Simulation summary

Within DFT-PBEsol, a neutral Sc vacancy in ScInN2 (R-3m) (under -2% of biaxial strain in the (0001) plane ({111} on the underlying cubic axes), 28-atom cell, from the pure elements) is found to have a formation energy of 8.91 eV.
Within revPBE, BiSi₃ (Im3̄m) is found to have a density of states within about 0.4 eV of the Fermi level of 0.489 states/eV per atom.
the (101̄0) delafossite RhCuO₂ surface (R3̄m) (4.5 Å film) was studied in PW91, where its surface energy equals 1.12 J/m².
Within DFT-PBE, a neutral germanium vacancy in a sheet of GeBi₂Se₂Te₂ (28-atom cell) is found to have a height between the outermost atoms of 10.84 Å, a mean outward shift of the defect site's first shell of neighbours of -0.217 Å and a largest shift of a host atom of 0.235 Å.
MnNi3Al4 (P4/mmm) was studied in DFT-PBEsol, where its density of states within about 0.4 eV of the Fermi level equals 0.472 states/eV per atom, its spin polarisation near the Fermi level equals -13.94 %, its shear modulus (Hill average) equals 84.17 GPa, its Young's modulus (Hill average) equals 215.7 GPa, its elastic constant C11 equals 250.6 GPa and its elastic constant C12 equals 119.1 GPa.
An isolated sheet of Ga₆Te₅Se was studied in PBE+D3(BJ) (remark: doubtful: it includes the strain energy of another functional's geometry), where its formation energy equals -0.28 eV per atom.
Within DFT-r2SCAN, hafnium on the scandium site (site 2 of 2) in ordered Sc₀.₈In₀.₂N (Immm) (25% Hf) is found to have a lattice constant a of 3.213 Å, a lattice constant b of 4.519 Å, a lattice constant c of 16.12 Å, a mean distance from the doped site to its 6 nearest neighbours of 2.237 Å and a change in volume per atom of -0.102 %.
the (112̄0) ordered In₀.₅Al₀.₅P₀.₅Sb₀.₅ surface (P3m1) (6.4 Å film) was studied in PBE+D3, where its electron affinity equals 4.45 eV.
Ag₂Pd (C2/m) was studied in SevenNet-0 (machine-learned potential), where its volume equals 17.1 Å³ per atom.
Within PW91, a neutral La-on-Ga antisite in La2GaAl2As (Imm2) (30-atom cell, from the pure elements) (remark: doubtful: it includes the strain energy of another functional's geometry) is found to have a formation energy of 3.57 eV.
Scandium on the yttrium site in cubic Laves phase Ir₂Y (1 in 8) was studied in DFT-PBEsol, where its substitution energy equals 0.24 eV.
SnCoTh (P6̄2m) was studied in PET-OMat-S (machine-learned potential), where its volume equals 21.2 Å³ per atom.
As measured, NiSi2 (Fm-3m) has a volume of 13.17 Å³/atom (diffraction). NiSi2 (P-3m1) was studied in MACE-MPA-0 (machine-learned potential), where its volume equals 12.8 Å³ per atom.
Within DFT-r2SCAN, the (100) ordered Hf₀.₅Ti₀.₅O₂ surface (C2/m) (12.1 Å film) is found to have an electron affinity of 4.31 eV.
Na2TaNbO6 (P4/m) was studied in optB86b-vdW, where its electron effective mass equals 0.43 electron masses.
Within DFT-PBE, the (100) tetragonal LaC₂ surface (7.8 Å film) (remark: doubtful: it includes the strain energy of another functional's geometry) is found to have a surface energy of 1.15 J/m².
the (001) NbTi₂CN₂ surface (Immm) (4.6 Å film) was studied in DFT-PBEsol, where its surface energy equals 2.78 J/m².
Within rSCAN, TiW₃Si₂C₆ (P31m) is found to have a density of states within about 0.4 eV of the Fermi level of 0.395 states/eV per atom.
A sheet of InAl2P3 (P3m1) (1 layer) was studied in rVV10 (remark: doubtful), where its work function equals 5.55 eV.
Within SevenNet-0+D3(BJ) (machine-learned potential), a neutral aluminum vacancy (site 2 of 2) in AlGa₂N₃ (P3m1) (48-atom cell, from the pure elements) is found to have a formation energy of 9.54 eV.
A neutral niobium vacancy in NbHfCN (R3m) (28-atom cell) was studied in DFT-PBE, where its density of states within about 0.4 eV of the Fermi level equals 0.252 states/eV per atom.
In experiments on TiSe2 (P-3m1), the volume is 21.80 Å³/atom (diffraction). Within optB88-vdW, 1T-TiSe₂ (P3̄m1) is found to have a volume of 22.6 Å³ per atom.
Experimentally, Na3Sb (P63/mmc) has an electron affinity of 2.1 eV. the (0001) Na3As-type Na₃Sb surface (4.8 Å film) was studied in DFT-PBE, where its electron affinity equals 2.21 eV.
the (100) ordered Zr₀.₅Ti₀.₅Si surface (Pmn2₁) (7.5 Å film) was studied in PET-OMat-S (machine-learned potential), where its surface energy equals 1.81 J/m².
Within PET-OMat-S (machine-learned potential), a neutral Si vacancy (next to 4 Si) in Sn3Si5 (P-43m) (32-atom cell, Sn-rich) is found to have a formation energy of 3.19 eV.
ZnSnTe₂ (R3m) was studied in HSE06@PBE, where its computed smallest direct gap equals 0.379 eV.
In the lab, In0.5Ga0.5N (alloy, wurtzite, P63mc) shows a band gap of 1.75 eV (film, 295 K, optical absorption). the (112̄0) ordered In₀.₅Ga₀.₅N surface (P3m1) (5.0 Å film) was studied in HSE06@PBE, where its computed band gap equals 1.59 eV.
Within r²SCAN+D3(BJ), phosphorus on the carbon site (next to 4 Hf and 2 Ta) in Ta₂HfC₃ (I4/mmm) (1 in 15) is found to have a density of states within about 0.4 eV of the Fermi level of 0.292 states/eV per atom.
Within DFT-PBE, the (112̄0) ZrHfCN surface (R3m) (9.8 Å film) is found to have a surface energy of 3.07 J/m².
Within PET-MAD-S 1.6 (machine-learned potential), W₂ZrN₃ (Cmc2₁) is found to have an elastic Debye temperature of 541.7 K.
Aluminum on the silicon site (next to 2 Ge, 2 Ir and 4 Pt) in PtIrGeSi (Pm) (25% Al) was studied in DFT-PBE, where its density of states within about 0.4 eV of the Fermi level equals 0.235 states/eV per atom.
the (001) MnP-type PdGe surface (Pnma) (12.7 Å film) was studied in DFT-PBE, where its surface energy equals 1.20 J/m².